{"formula": "tetragonal Ni6CoW", "sg": "P4/mmm", "xc": "GGA-PBEsol", "net spin moment [μB per atom]": 0.34}
{"formula": "hexagonal GaPt2", "sg": "P63/mmc", "xc": "GGA-PBEsol", "lowest zone-centre optic mode frequency (negative when imaginary) [1/cm]": 37.56}
{"formula": "orthorhombic NbGeO4", "sg": "Cmmm", "case": "(001) biaxial strain, ε = +2%", "xc": "BEEF-vdW", "D(E) averaged from about 0.2 eV below to about 0.2 eV above EF [states/eV per atom]": 0.274, "energy relative to the unstrained structure [meV/atom]": 9.966, "direction-averaged in-plane stress σip (positive for tension) [GPa]": 7.337}
{"formula": "tetragonal TiSnPb2O6", "sg": "P4mm", "xc": "r2SCAN meta-GGA", "mass density [g cm⁻³]": 8.465, "mean NN distance [Å]": 2.057, "lattice parameter a [Å]": 5.643, "c-axis lattice parameter [Å]": 4.171, "shortest distance between lead and a neighbouring atom [Å]": 2.550}
{"formula": "monoclinic CdZn2Be3Se3Te3", "sg": "Cm", "xc": "GGA-PBEsol", "calculated direct band gap [eV]": 1.000}
{"formula": "Sr6IrO", "sg": "P-31m", "case": "+1.6% uniaxial strain along [0001]", "xc": "LDA+SOC", "calculated VBM–CBM gap [eV]": 0.00}
{"formula": "A15 CoV3", "case": "(110) biaxial strain, ε = -2%", "xc": "r2SCAN meta-GGA", "mass density [g cm⁻³]": 7.327, "mean NN distance [Å]": 2.350, "minimum first-shell coordination distance d_min of V [Å]": 2.262, "longest center-to-vertex distance in the V coordination polyhedron [Å]": 2.844, "strain perpendicular to the (110) plane [%]": 1.653}
{"formula": "tetragonal Pd2Ti", "sg": "I4/mmm", "case": "P = 20 GPa", "xc": "GGA-PBEsol", "mean atomic volume [Å^3/atom]": 13.7}
{"formula": "NiAs-type SnAu", "case": "(0001) biaxial strain, ε = +1%", "xc": "PBEsol+D3(BJ)", "mean atomic volume [Å^3/atom]": 22.0, "measured": "unstrained SnAu (P63/mmc): volume = 22.35 Å³/atom (diffraction)"}
{"formula": "triclinic FeCuBr2I2", "sg": "P1", "case": "(001) biaxial strain, ε = +1%", "xc": "GGA-PBEsol", "mean atomic volume [Å^3/atom]": 31.7}
{"formula": "cubic Pt6Sc2B", "sg": "Fm-3m", "xc": "MACE-MPA-0 (machine-learned potential)", "remark": "doubtful: the cell is unstable against strain in DFT", "B0 [GPa]": 207}
{"formula": "trigonal Al2Fe7", "sg": "P-3m1", "xc": "PET-OMat-S (machine-learned potential)", "Voigt–Reuss–Hill shear modulus [GPa]": 70.67, "Young's modulus (Voigt–Reuss–Hill average) [GPa]": 182.8, "single-crystal elastic constant C11 [GPa]": 279.2, "single-crystal elastic constant C12 [GPa]": 91.80, "single-crystal elastic constant C13 [GPa]": 60.81, "single-crystal elastic constant C33 [GPa]": 345.1}